Experimentally, unstrained Nb2O5 (phase not stated) has a band gap of 3.4 eV (approximate). When Nb2O5 (niobium(V) oxide) in Cmmm (+1.6% uniaxial strain along [100], other dimensions held) is calculated with HSE06@PBE, the calculated band gap is 3.36 eV.
When B2 AlRu in Pm-3m is calculated with DFT (PBEsol), the elastic constant C44 is 136.8 GPa.
Measurements on unstrained Pt3Te4 (R-3m) find a volume of 23.21 Å³/atom (diffraction). When mitrofanovite Pt3Te4 (+2% biaxial strain in the (0001) plane) is calculated with r2SCAN+rVV10, the volume is 24.2 Å³ per atom.
When GeO2 (P42/mnm) is measured, the highest zone-centre phonon is 870 cm⁻¹ (rutile, single crystal, nonpolarized backscattering Raman). When rutile GeO2 in P42/mnm is calculated with PET-MAD-S 1.6 (machine-learned potential) (remark: without LO-TO splitting), the highest zone-center phonon frequency is 842 cm⁻¹.
When ClPZr in P-4m2 (at 0.5 GPa) is calculated with DFT-LDA, the calculated smallest direct gap is 0.593 eV.
When a two-dimensional crystal of Ba3O4Sn (-1% uniaxial strain along a shortest lattice vector) is calculated with DFT (PBEsol) (remark: doubtful), the calculated band gap is 0.57 eV.
We ran WC on AgAl12CuIr2 in P3m1 (at 20 GPa) and found that its calculated band gap is 0.00 eV.
Experiment gives Co (cubic close-packed (fcc), nanocrystalline, Fm-3m) an ordered moment of 1.8 μB (film, 21.6 nm, for Co, 300 K, SQUID magnetometry). We ran DFT (r2SCAN) on fcc cobalt and found that its density of states within about 0.2 eV of the Fermi level is 0.647 states/eV per atom, its mean Fermi velocity is 5.380 10⁵ m/s, its spin polarisation near the Fermi level is -61.16 % and its largest spin moment on one atom is 1.893 μB.
When WAl5 in P6322 is calculated with RPBE, the density of states within about 0.4 eV of the Fermi level is 0.181 states/eV per atom.
When C4MoSi2W in P3m1 (+1% biaxial strain in the (0001) plane, other dimensions held) is calculated with DFT (PBEsol), the density of states within about 0.2 eV of the Fermi level is 0.388 states/eV per atom, the energy relative to the unstrained cell is 2.975 meV/atom and the mean in-plane stress, positive in tension is 4.962 GPa.
Experimentally, YN (Fm-3m) has a smallest direct gap of 1.45 eV (powder, optical absorption edge). When rock-salt yttrium nitride in Fm-3m is calculated with rev-vdW-DF2 (remark: doubtful: the gap is so narrow that the bands may be crossed or inverted), the calculated smallest direct gap is 0.521 eV.
When Al5N8Y3 in Cm is calculated with DFT (PBEsol), the formation energy is -1.38 eV per atom.
When NiCoAl in F-43m is calculated with MACE-MPA-0 (machine-learned potential), the bulk modulus is 128 GPa.
Measurements on ZnO (wurtzite, P63mc) find a band gap of 3.4 eV (300 K). When B1 zinc oxide is calculated with GW (G₀W₀@PBE), the calculated smallest direct gap is 3.385 eV.
When HfZrO4 (HZO) in Pc (+2% biaxial strain in the (100) plane, other dimensions held) is calculated with DFT-LDA (remark: doubtful), the energy relative to the unstrained cell is 13.21 meV/atom.
We ran DFT (PBEsol) on AsIn2P in P-4m2 (at 2 GPa) (remark: without LO-TO splitting) and found that its highest zone-center phonon frequency is 312 cm⁻¹.
When La4ZrSi2O12 in R-3 (-0.8% biaxial strain in the (0001) plane) is calculated with DFT (PBEsol), the volume is 11.5 Å³ per atom.
We ran PET-OMat-S (machine-learned potential) on HfNbSi4W2 in Pmm2 and found that its formation energy is -0.21 eV per atom.
When BrMg2P in P3m1 is calculated with DFT (PBE), the lowest optical phonon at the zone centre (negative if imaginary) is 66.51 cm⁻¹, the mean electronic relative permittivity is 5.807 and the long-wavelength refractive index (mean over directions) is 2.410.
Experiment gives MoSSe (P3m1) an optical gap of 1.78 eV (film, 1 layer, 0 K, photoluminescence of the neutral exciton). We ran PBE0@PBE on MoSSe in P-6m2 and found that its calculated band gap is 1.82 eV.
We ran DFT (r2SCAN) on rock-salt molybdenum mononitride (remark: without LO-TO splitting) and found that its highest zone-center phonon frequency is 107 cm⁻¹.
We ran MACE-MPA-0 (machine-learned potential) on FeCo2Pt3Ni2 in P4mm and found that its volume is 13.0 Å³ per atom.
When a sheet of SbInSeTe2 is calculated with DFT (PBEsol), the mean distance to the nearest neighbour is 2.907 Å, the height between the outermost atoms is 6.754 Å, the lattice constant a is 4.147 Å and the mean distance from the In site to its 6 nearest neighbours is 2.899 Å.
We ran DFT (PBEsol) on CdCrSe2 in R3m and found that its volume is 25.6 Å³ per atom.
We ran DFT (PBEsol) on TiMoC2 in P4/mmm and found that its formation energy is -0.51 eV per atom.
When CuTa in P4/mmm is calculated with DFT (PBEsol), the elastic Debye temperature is 289.9 K.
We ran DFT (PBE) on La3Pb in Pm-3m and found that its volume is 33.0 Å³ per atom.
We ran DFT (PBE) on Co4GeSn in P-6m2 and found that its net magnetic moment is 0.34 μB per atom.
We ran revPBE on CuSbSr in P6_3/mmc (-2% uniaxial strain along [0001]) and found that its energy relative to the unstrained cell is 2.653 meV/atom and its uniaxial stress, positive in tension is -1.131 GPa.
When Cu7InO4 in C2/m (+1.2% biaxial strain in the (001) plane) is calculated with optB88-vdW, the calculated band gap is 0.69 eV.
We ran DFT (PBEsol) on FeMnNiPd in Pmmm (remark: without LO-TO splitting) and found that its highest zone-center phonon frequency is 290 cm⁻¹.
We ran PET-OMat-S (machine-learned potential) on CoFeNiPt in Pm (-1.5% uniaxial strain along [100]) and found that its volume is 12.4 Å³ per atom.